Simulation summary

Crystal; Symmetry; Method; Average volume per atom [Å^3/atom]; observed
Hf2CN; No. 141; r2SCAN meta-GGA; 12; -
K2ThS3; No. 12; r²SCAN+rVV10; 29; -
K4HgGa12Sb4P6; I-43m; r2SCAN meta-GGA; 24; -
MgMoO4; No. 167; r2SCAN meta-GGA; 15; MgMoO4 (C2/m): volume = 13.23 Å³/atom (293 K, diffraction)